DFT results

Q: What does r2SCAN meta-GGA give for a neutral Ar interstitial in tetragonal Zn4Pt2La in P42/mnm (supercell of 28 atoms)?
A: The greatest distance moved by any host atom is 0.493 Å.

Q: What does DFT (PBEsol) give for orthorhombic CrHfSi(001) surface in Pnma (d_slab = 11.7 Å)?
A: The calculated VBM–CBM gap is 0.00 eV.

Q: What does SevenNet-0 (machine-learned potential) give for a neutral Hf-on-Ti antisite defect in orthorhombic Ti2NbHfO8 in Immm (36-atom cell, chemical potentials of the pure elements)?
A: The defect formation enthalpy ΔH_f is -1.40 eV.

Q: What does optB88-vdW give for monoclinic SnAu3Ag(110) surface in C2/c (d_slab = 9.1 Å)?
A: The vacuum work function is 4.65 eV.

Q: What does r2SCAN meta-GGA give for cubic Cd4Ni16Lu3Y in P-43m?
A: The crystal density is 10.01 g/cm³, the average nearest-neighbor distance is 2.571 Å, the unit cell dimension a is 6.927 Å, the average distance d_avg from Y to the 16 nearest atoms is 2.920 Å and the average distance d_avg from Lu to the 16 nearest atoms is 2.900 Å.

Q: What does DFT (PBEsol) give for ScZrGe in P4/nmm?
A: The N(E) within ~0.2 eV of E_F is 0.783 states/eV per atom.

Task: estimate the r2SCAN+rVV10 result for CrTeBr in P-1.
Answer: calculated VBM–CBM gap 0.42 eV

Q: What does TASK give for monoclinic Nb2BaO6(010) surface in C2/m (d_slab = 7.8 Å)?
A: The calculated VBM–CBM gap is 4.67 eV.
When bulk Nb2BaO6 (C2221) is measured, the band gap is 3.84 eV (powder, diffuse reflectance).

Task: estimate the HSE06 hybrid DFT result for rhombohedral NiPd5(10-10) surface in R32 (d_slab = 6.7 Å) (remark: doubtful: it includes the strain energy of another functional's geometry).
Answer: surface energy γ 1.27 J/m2

Q: What does HSE12s give for a (010)-oriented slab of Bi4In2Ba3 (approximately 7 Å thick, indexed in the ordered unit cell, with Al on the outermost In sites)?
A: The ionization energy is 3.27 eV.

Q: What does r2SCAN+SOC give for In substituting for Au in Be12Au in I4/mmm (1 in 4)?
A: The N(E) within ~0.4 eV of E_F is 0.238 states/eV per atom.

Task: estimate the GW (G₀W₀@r2SCAN) result for Mg2Al4Si5O18 in Cccm.
Answer: calculated maximum gap around the Fermi energy 7.898 eV and calculated highest occupied to lowest unoccupied eigenvalue gap 7.898 eV

Task: estimate the DFT (PBEsol) result for LiRuO3 in R3c.
Answer: lowest optical-branch frequency at the BZ center (negative for an imaginary mode) 169.3 cm⁻¹

Q: What does HISS give for ScPtGe in Pnma?
A: The N(E) within ~0.4 eV of E_F is 0.287 states/eV per atom.

Task: estimate the r2SCAN meta-GGA result for tetragonal CuAu2Sc3(101) surface in P4/mmm (d_slab = 12.6 Å).
Answer: average nearest-neighbor distance 2.776 Å, extent of the slab's atomic coordinates along the surface normal 11.56 Å and minimum distance between any two atoms 2.671 Å

Q: What does r2SCAN meta-GGA give for the (110) surface of ScNiAl4 in P21/m (11.4 Å film)?
A: The surface energy γ is 1.71 J/m2.